Simulation summary

Crystal; Symmetry; System; Theory; Remark; Total magnetic moment per atom [Bohr magnetons per atom]; observed
PtCr2O4; Imma; -; PBE+U; -; 1.0; -
trigonal NiSrLiF6; P-31c; -; PBE+U; -; 0.3; -
NbTiO4; I-4m2; -; DFT-PBE; -; 0.1; -
orthorhombic Ni3Mn2CrP3; Amm2; -1% biaxial strain in the (010) plane; DFT-PBEsol; -; 0.8; -
YScMn2O6; P-3m1; -; DFT-PBE; not the ground state; 0.8; -
cubic ZnMn3Te4; P-43m; on the lattice of ZnCd3Te4; DFT (r2SCAN); -; 1.9; -
Li6Cr2MnF18; P-3m1; -; DFT (r2SCAN); -; 0.3; -
orthorhombic Cr4FeMgO8; Imm2; +1.5% uniaxial strain along [100], other dimensions held; DFT-PBEsol; -; 0.3; -
hexagonal Nb3CrS6; P6322; spins alternating (0001) planes; DFT-PBE; -; 0.0; Nb3CrS6 (sqrt3 x sqrt3 Cr-intercalated 2H-NbS2, P6322): saturation moment per atom = 0.268 μB (single crystal, 2 K, M(H) magnetometry)
La3FeSnO8; Cmcm; -; DFT (r2SCAN); -; 0.4; -
trigonal V3WSe6Te2; P3m1; on the lattice of WMo3Se6Te2; DFT-PBE; -; 0.2; -
trigonal MnRhSr2O6; P-3m1; -; DFT (r2SCAN); -; 0.4; -
tetragonal NbRuSr2O6; I4/m; -3% biaxial strain in the (001) plane; DFT-PBE; -; 0.1; -
monoclinic VMnSb2Br2; Pm; -; DFT-PBEsol; -; 0.7; -
rhombohedral PtNiF6; R-3; -1.5% biaxial strain in the (0001) plane; DFT (LDA); -; 0.2; unstrained PtNiF6 (LiSbF6 type, R-3): saturation moment per atom = 0.136 μB (4.2 K, magnetization vs 1/H)
orthorhombic CoNiN2Cl2; Amm2; -; rev-vdW-DF2; not the ground state; 0.1; -
trigonal InVCSn; P3m1; -; DFT-PBEsol; -; 0.2; -
trigonal Nb2Cr2C3Si; P3m1; +1% biaxial strain in the (0001) plane, other dimensions held; DFT (LDA); -; 0.1; -
FePt3B4; Pm; -; DFT-PBE; -; 0.1; -
cubic Al2PtCo; Fm-3m; on the lattice of CoNiAl2; DFT (r2SCAN); -; 0.3; -
CoCu2; I4/mmm; +2% biaxial strain in the (110) plane, other dimensions held; WC; -; 0.5; -
MnTe2; P63/mmc; -; hybrid DFT (HSE06); -; 1.0; -
orthorhombic NiCo5Fe6; Pmmm; +1.6% uniaxial strain along [010]; DFT (r2SCAN); -; 2.3; -
cubic Cr3Te; Fm-3m; -; DFT-PBEsol; doubtful; 0.1; -
K2Fe2Zn4O7; P42/mnm; -; DFT (r2SCAN); -; 0.0; -
cubic ZnMn3N; Pm-3m; -3% biaxial strain in the (001) plane; DFT (LDA); -; 0.6; -
CoNiSn; P3m1; -; DFT (LDA); -; 0.0; -
tetragonal MnAgSrAs2; I-4m2; on the lattice of SrCuMnAs2; DFT (r2SCAN); -; 0.8; -
monoclinic SrEuO2; P2/m; -; DFT (r2SCAN); -; 1.7; -
orthorhombic Fe2TaB4; Immm; -; DFT-PBEsol; -; 0.3; -
orthorhombic CuCoNb; Imma; +2.4% uniaxial strain along [001], other dimensions held; DFT (r2SCAN); -; 0.8; -
trigonal CrAgCs2Cl6; P-3m1; -; DFT (r2SCAN); -; 0.3; -